First-principles data

We ran GGA-PBE on BiO₃Sc (space group Cc, #9) (remark: doubtful: it includes the strain energy of another functional's geometry) and found that its E_form is -2.33 eV/atom. When InS (space group P6₃/mmc, #194) (started as P63/mmc) is calculated with PBE+D3(BJ), the a is 3.881 angstrom, the cell length c is 16.18 angstrom, the density is 4.621 g/cm^3, the average nearest-neighbor distance is 2.533 angstrom and the shortest interatomic distance involving In is 2.533 angstrom. When InS (Pnnm) is measured, the density is 5.18 g/cm³. We ran HSE03 on a 2D form of MoSe₄Ti (remark: doubtful: this k-mesh is coarse for a metal) and found that its E_vac − E_F is 5.10 eV. When Al₃As₃Ga₂P₂ (space group R3m, #160) (+3% uniaxial strain along [1-100]) is calculated with DFT-LDA, the orientationally averaged effective hole mass (harmonic average) is 0.190 m₀. We ran GGA-PBEsol on NbMoN2 (space group P-3m1) (+2% biaxial strain in the (10-10) plane) and found that its density of electronic states g(E) within roughly 0.2 eV on either side of the Fermi level is 0.401 states/eV per atom, its Fermi-surface average of v_F is 5.853 10⁵ m/s, its total energy per atom referenced to zero strain is 17.65 meV/atom and its average in-plane stress (tensile positive) is 14.01 GPa. When AuNiPdSn (space group P3m1) (+2.4% biaxial strain in the (11-20) plane) is calculated with PET-MAD-S 1.6 (machine-learned potential), the total energy per atom referenced to zero strain is 7.563 meV/atom and the average in-plane stress (tensile positive) is 2.568 GPa. We ran rev-vdW-DF2+U on AgAlO₂ (space group I4mm, #107) (at 8 GPa) and found that its density of electronic states g(E) within roughly 0.2 eV on either side of the Fermi level is 0.221 states/eV per atom and its Fermi-surface average of v_F is 3.366 10⁵ m/s. When Al4SeS3 (space group P3m1) is calculated with PBE+D3(BJ), the computed bandgap is 1.29 eV. We ran SevenNet-l3i5 (machine-learned potential) on zinc-blende BP (space group F4̄3m, #216) and found that its Vickers hardness H_V from an empirical formula is 8.243 GPa, its longitudinal sound velocity v_l (polycrystalline) is 8.443 km s⁻¹, its v_t (polycrystal) is 4.298 km s⁻¹ and its Debye temperature derived from elastic moduli is 630.9 K. In experiments on BP (F-43m), the microindentation hardness is 37 GPa (sphalerite (L.T.)) and the Debye temperature is 985 K. When CsFeO₄Si (space group Pna2₁, #33) is calculated with r2SCAN meta-GGA, the magnetic moment is 0.00 μB per atom. We ran SevenNet-l3i5 (machine-learned potential) on NbP (space group I41md) and found that its elastic stiffness c44 is 100.1 GPa, its isotropic Poisson ratio (VRH) is 0.278, its longitudinal sound velocity v_l (polycrystalline) is 7.162 km s⁻¹, its v_t (polycrystal) is 3.970 km s⁻¹ and its Debye temperature derived from elastic moduli is 521.1 K. Measurements on it find a C44 of 109 GPa (tetragonal non-centrosymmetric, single crystal, 77 K, ultrasound pulse-echo). When cubic CTa is calculated with DFT-LDA, the E_form is -0.68 eV/atom. Experiment gives it a formation enthalpy of -140 kJ/mol (fcc metal sublattice, 298 K). We ran DFT-LDA on Mo₃NbS₈ (space group Pmm2, #25) (+4.5% shear strain between [100] and [001]) and found that its density of electronic states g(E) within roughly 0.4 eV on either side of the Fermi level is 0.239 states/eV per atom, its total energy per atom referenced to zero strain is 9.188 meV/atom and its shear stress component is 3.772 GPa. We ran GGA-PBEsol on δ′-LiAl3 (space group Pm-3m) (-0.75% uniaxial strain along [111]) and found that its lowest zone-center optical phonon frequency (negative if imaginary) is 214.1 1/cm. When C₃HfNbTa (space group P3m1, #156) is calculated with GGA-PBE, the density of electronic states g(E) within roughly 0.4 eV on either side of the Fermi level is 0.287 states/eV per atom. We ran rSCAN on N₂WZr (space group P6̄m2, #187) and found that its computed bandgap is 0.00 eV.